B2 WMo in Pm-3m | DFT-PBE | cell volume per atom 16.0 Å³ per atom
anatase titania, ε_[001] = +2%, uniaxial | DFT (LDA) | lowest optical phonon frequency at Γ (imaginary shown as negative) 160.0 cm^-1
cubic SrZrFe₄ in F-43m, FM ordering | DFT (LDA) | net magnetization 1.13 Bohr magnetons per atom
tetragonal RuNiCu₂ in P4/mmm | WC | electronic density of states near the Fermi level (within about 0.2 eV) 1.361 states/eV per atom | Fermi-surface average of v_F 2.145 10⁵ m/s | spin polarisation near the Fermi level -47.15 % | largest single-site spin moment (m_max) 0.717 μB
RuO2 in P42/mnm, -2.4% biaxial strain in the (001) plane | GFN1-xTB (tight binding) | strain energy 11.29 meV per atom | mean in-plane stress σ_∥ (positive = tensile) -7.993 GPa
cubic Ho₃Fe₆Zn₂ in Im-3m | DFT-PBE | length of lattice vector a 8.953 angstrom
monoclinic YSc₂AlN₄ in C2 | DFT (LDA) | theoretical bandgap 0.22 eV
cubic Ru₂FePb in Fm-3m | revPBE (remark: doubtful) | electronic density of states near the Fermi level (within about 0.2 eV) 0.529 states/eV per atom | spin polarisation near the Fermi level 49.40 %
Ga2AlN3 in P3m1 | DFT-PBEsol | cell volume per atom 11.1 Å³ per atom
rhombohedral PdGeO₂ in R-3m, under biaxial strain of -2.4% in the (0001) plane | DFT-PBEsol | electronic density of states near the Fermi level (within about 0.2 eV) 0.677 states/eV per atom | Fermi-surface average of v_F 2.240 10⁵ m/s | mean in-plane stress σ_∥ (positive = tensile) -4.138 GPa
Sn2MnO4 in Fmmm | CHGNet 0.3.0 (machine-learned potential) (remark: doubtful: it relaxed to a cell whose proportions differ from the given one's by over 8%) | cell volume per atom 13.1 Å³ per atom
R8 Ge in R-3 | DFT-r2SCAN | electronic density of states near the Fermi level (within about 0.2 eV) 0.083 states/eV per atom
monoclinic SnSi₄Ge₅ in Cm, ε_[001] = +1.5%, uniaxial | DFT (LDA) | theoretical E_g (direct) 0.613 eV
tetragonal Ge₅Si in I-4m2 | DFT-PBEsol | length of lattice vector a 3.990 angstrom | c 16.91 angstrom | mass density 4.826 g/cm^3 | avg. NN distance r_NN 2.436 angstrom
LiAlO2 in R-3m | DFT-PBE | ΔH_f -2.51 eV atom⁻¹; vs experiment: LiAlO2 (P41212): formation enthalpy = -1190 kJ/mol, or -3.08 eV/atom (298 K, Kubaschewski's thermochemical tables)
tetragonal Na₅CoSO₂ in P4/mmm, under biaxial strain of -1.5% in the (001) plane | DFT-PBE | lowest optical phonon frequency at Γ (imaginary shown as negative) 80.57 cm^-1